AgInS$_{2}$ (#156) by WC (remark: doubtful) -> average band velocity magnitude at E$_{F}$ 2.629 10⁵ m/s
Pb$_{3}$CdSe$_{4}$ (#139) by evGW@r²SCAN -> computed min. direct gap 0.733 eV, optical transition energy (median) 3.072 eV
Hf4Pt4BiSb3 (Fmm2) by rVV10 -> mean atomic volume 24.1 Å^3/atom
Cd$_{3}$HgS$_{2}$Se$_{2}$ (#160), under biaxial strain of +0.8% in the (11$\bar{2}$0) plane by Stillinger-Weber (force field) -> mean atomic volume 26.6 Å^3/atom
Ru$_{3}$Cu$_{2}$Si$_{5}$ (#166) by PBEsol -> computed band-gap energy 0.00 eV
Ba2P2O7 (C2/m) by MACE-MPA-0 (machine-learned potential) -> lowest ω$_{opt}$(Γ) (< 0 if imaginary) -44.06 cm-1
L10 CoPt (P4/mmm), +3% biaxial strain in the (001) plane by rSCAN -> net magnetic moment μ 1.25 μ_B/atom; vs measured: unstrained CoPt (P4/mmm): net moment = 1.2 μB/atom
Co3AgNi4 (P4/mmm), on the lattice of Co3CuNi4 by PBEsol -> net magnetic moment μ 0.91 μ_B/atom
C$_{22}$H$_{8}$S$_{6}$ (#2), under 1 GPa by LDA -> computed min. direct gap 1.032 eV
Nb$_{6}$PdPt (#200) by r2SCAN -> formation energy -0.32 eV per atom
AuSnSb (#215) by PBEsol+D3(BJ) (remark: doubtful: it includes the strain energy of another functional's geometry) -> formation energy -0.04 eV per atom
LiCd2GaSe4 (I-42m) by WC -> hole effective mass (harmonic mean over directions) 0.311 m_0
Zr$_{2}$PbP (#194) by LAK -> density of states within about 0.2 eV of the Fermi energy 0.704 states/eV per atom
Zn2Hg2SSe3 (R3m) by PBEsol -> C44 17.03 GPa, ν (Hill average) 0.351, longitudinal sound speed in the polycrystalline material 3.554 km s⁻¹, transverse sound velocity v$_{t}$ of the polycrystalline aggregate 1.705 km s⁻¹, Debye characteristic temperature from elastic data 196.2 K
La$_{2}$Ni$_{3}$ZnSb$_{4}$ (#115) by AM05 -> computed band-gap energy 0.00 eV
AlB2-type TiB2 (P6/mmm), +1.2% uniaxial strain along [11-20] by r2SCAN -> mean atomic volume 8.6 Å^3/atom; vs measured: unstrained TiB2 (P6/mmm): volume = 8.59 Å³/atom (diffraction)
Ta$_{3}$Zr$_{3}$VBi$_{2}$ (#189) by r2SCAN -> formation energy -0.09 eV per atom
W2Pd2AgAu (Imma), at 8 GPa by r2SCAN -> maximum first-shell bond length around gold 2.904 Å, relative volume change -3.657 %
SrCaAu$_{2}$Al$_{2}$ (#164) by r2SCAN -> formation energy -0.66 eV per atom
Pb$_{7}$STe$_{6}$ (#166) by r2SCAN -> lattice parameter along the a axis 4.564 Å, c-axis lattice parameter 78.17 Å, crystal density 7.944 g/cm^3, average nearest-neighbor distance ⟨d$_{NN}$⟩ 3.212 Å
MgZnO$_{2}$ (#122) by HSE06 -> computed min. direct gap 3.724 eV, hole effective mass (harmonic mean over directions) 1.265 m_0; vs measured: MgZnO2 (alloy, P63mc): band gap = 4.5 eV (film)
AgYS2 (R3m) by HSEsol -> computed band-gap energy 2.61 eV
Pd5Cu4 (I4/mmm) by PBEsol -> C33 216.8 GPa, C44 93.22 GPa, ν (Hill average) 0.365, longitudinal sound speed in the polycrystalline material 4.891 km s⁻¹, transverse sound velocity v$_{t}$ of the polycrystalline aggregate 2.257 km s⁻¹, Debye characteristic temperature from elastic data 320.0 K
C$_{6}$H$_{10}$Te$_{6}$ (#5), under 6 GPa by PBEsol+D3 -> density of states within about 0.4 eV of the Fermi energy 0.161 states/eV per atom
VSn2S4Se2 (C2/m) by rVV10 -> computed band-gap energy 0.00 eV
Cs2CdSnTeSe3 (Cm) by HSE06 -> computed min. direct gap 2.507 eV, hole effective mass (harmonic mean over directions) 0.658 m_0
BiGaSeO$_{6}$ (#149), lattice parameters set to BiGaTeO$_{6}$ values by LDA -> hole effective mass (harmonic mean over directions) 0.586 m_0
AsSe2 (R-3m) by PET-OMAD-S (machine-learned potential) (remark: doubtful: it includes the strain energy of another functional's geometry) -> formation energy -0.04 eV per atom
Ga$_{3}$BP$_{4}$ (#121), under 12 GPa by PBEsol -> computed band-gap energy 0.88 eV
TiNbGa2As2 (P4mm) by HSE06 -> density of states within about 0.2 eV of the Fermi energy 0.362 states/eV per atom, G$_{H}$ 62.06 GPa, Young's modulus E in the Hill approximation 159.9 GPa, C11 212.5 GPa, C12 109.9 GPa, C13 65.08 GPa
Na$_{3}$InCl$_{6}$ (#146), under 1 GPa by r²SCAN+SOC -> mean atomic volume 24.0 Å^3/atom
Hf$_{3}$Rh$_{2}$PdAl$_{3}$ (#189), -3% equibiaxial strain in (0001), other strain components zero by r2SCAN -> computed band-gap energy 0.00 eV